Calculated properties

* PbHfSi2O7 in C2: r2SCAN cell volume per atom 12.9 Å^3/atom
* KCuScS3 in P21/m: r2SCAN cell volume per atom 22.7 Å^3/atom
* Co2La in P6/mmm: r2SCAN cell volume per atom 19.8 Å^3/atom
* CdNaCl3 in R-3: r2SCAN+rVV10 cell volume per atom 24.2 Å^3/atom
* NiCu2SiS4 in Fmm2: r2SCAN cell volume per atom 17.4 Å^3/atom
* C9H11CuNO3 in P-1: r2SCAN+rVV10 cell volume per atom 9.1 Å^3/atom
* Sc2MoC3 in Pbam: r2SCAN cell volume per atom 12.0 Å^3/atom
* W3Sr5O14 in Cc: r2SCAN cell volume per atom 14.3 Å^3/atom
* Sn4Pt4Ba3 in Immm: r2SCAN cell volume per atom 27.6 Å^3/atom
* CsTl2InCl4 in P2/m: r2SCAN+rVV10 cell volume per atom 34.2 Å^3/atom
* RhYGe3 in I4mm: r2SCAN cell volume per atom 18.9 Å^3/atom
* Pd2BaSb2 in P4/nmm: r2SCAN cell volume per atom 24.6 Å^3/atom
* Rb2Cd2PdCl8 in C2/m: r2SCAN+rVV10 cell volume per atom 25.7 Å^3/atom
* Al4CuY5 in P4/mmm: r2SCAN cell volume per atom 22.9 Å^3/atom
* V5O10B2 in P21212: r2SCAN+U cell volume per atom 10.2 Å^3/atom
* NpLa3Rb4Se8 in R-3m: r2SCAN+rVV10 cell volume per atom 33.2 Å^3/atom
* SnLaGe in Cmcm: r2SCAN cell volume per atom 27.1 Å^3/atom
* La6Au2C in P21/c: r2SCAN cell volume per atom 30.2 Å^3/atom
* C33H20 in I-4: r2SCAN+rVV10 cell volume per atom 10.5 Å^3/atom; vs experiment: volume = 11.39 Å³/atom (293 K, diffraction)
* Tl2K2P2S6 in C2/m: r2SCAN+rVV10 cell volume per atom 27.1 Å^3/atom
* AlGa3Ag2 in C2/m: r2SCAN cell volume per atom 17.9 Å^3/atom
* C30H18O6 in P-1: r2SCAN+rVV10 cell volume per atom 9.6 Å^3/atom
* AlAuNb2 in I4/mmm: r2SCAN cell volume per atom 16.8 Å^3/atom
* MnTiTe4 in P2/m: r2SCAN+rVV10 cell volume per atom 27.7 Å^3/atom
* Pu2BaRb3O9 in Cm: r2SCAN+U cell volume per atom 17.8 Å^3/atom
* HgRb2Te in Fm-3m: r2SCAN+rVV10 cell volume per atom 38.5 Å^3/atom
* Fe14CoAl in Cmmm: r2SCAN cell volume per atom 11.8 Å^3/atom
* Ru3LaSi7 in R-3c: r2SCAN cell volume per atom 15.5 Å^3/atom
* RhAsO4 in Cmmm: r2SCAN cell volume per atom 9.9 Å^3/atom
* ZnP3O9 in Cc: r2SCAN cell volume per atom 12.4 Å^3/atom
* OsCa2K3O6 in C2/m: r2SCAN cell volume per atom 14.7 Å^3/atom
* CaPdZn in C2/m: r2SCAN cell volume per atom 20.2 Å^3/atom